Q: What does SevenNet-l3i5+D3(BJ) (machine-learned potential) give for Ga3B3N5As [Cm, monoclinic] (uniaxially strained by +1.6% along [100])?
A: The average volume per atom is 11.1 A^3/atom.

Task: estimate the DFT (LDA) result for HgS [P3221] (remark: doubtful: it relaxed to a cell whose proportions differ from the given one's by over 8%).
Answer: average volume per atom 20.2 A^3/atom
When it is measured, the volume is 23.55 Å³/atom (diffraction).

Q: What does SevenNet-l3i5 (machine-learned potential) give for IrNi3Si8 [P4/mmm] (remark: doubtful: it relaxed to a cell whose proportions differ from the given one's by over 8%)?
A: The average volume per atom is 13.9 A^3/atom.

Q: What does MACE-MPA-0 (machine-learned potential) give for NiAs-type IrSn [P63/mmc]?
A: The average volume per atom is 20.0 A^3/atom.
In experiments on it, the volume is 19.05 Å³/atom (diffraction).

Task: estimate the rev-vdW-DF2 result for CdSnTe2 [P4mm, tetragonal].
Answer: average volume per atom 32.0 A^3/atom

Task: estimate the DFT-PBEsol result for Bi2YAlO6 [P4/mmm].
Answer: average volume per atom 13.2 A^3/atom

Q: What does DFT-PBEsol give for La2CH2 [I-4m2]?
A: The average volume per atom is 25.2 A^3/atom.

Q: What does PET-MAD-S 1.6 (machine-learned potential) give for InGa2AsSb2 [I-4m2, tetragonal]?
A: The average volume per atom is 28.7 A^3/atom.

Task: estimate the DFT-PBE result for Ni3Bi4 [C2/m, monoclinic] (+2% isotropic strain within the (001) plane).
Answer: average volume per atom 21.9 A^3/atom

Q: What does MACE-MPA-0 (machine-learned potential) give for CoTe (cobalt(II) telluride) [P6_3/mmc, hexagonal]?
A: The average volume per atom is 17.7 A^3/atom.

Task: estimate the PET-MAD-S 1.6+D3(BJ) (machine-learned potential) result for CaMgF2I2 [R-3m, rhombohedral].
Answer: average volume per atom 31.8 A^3/atom

Q: What does PET-OMAD-S+D3(BJ) (machine-learned potential) give for Al2SeS [P-6m2, hexagonal] (-2.4% isotropic strain within the (0001) plane)?
A: The average volume per atom is 21.0 A^3/atom.

Q: What does PET-MAD-S 1.6 (machine-learned potential) give for GaAlNAs [P3m1, trigonal]?
A: The average volume per atom is 16.1 A^3/atom.

Task: estimate the DFT-PBE result for Sr2HfZrO6 [P4/mmm, tetragonal].
Answer: average volume per atom 14.4 A^3/atom

Q: What does PET-OMat-S (machine-learned potential) give for ScGa2BP4 [Pm, monoclinic] (at 8 GPa)?
A: The average volume per atom is 17.8 A^3/atom.

Q: What does MACE-MPA-0 (machine-learned potential) give for V3PdHg8 [P4/mmm, tetragonal]?
A: The average volume per atom is 19.9 A^3/atom.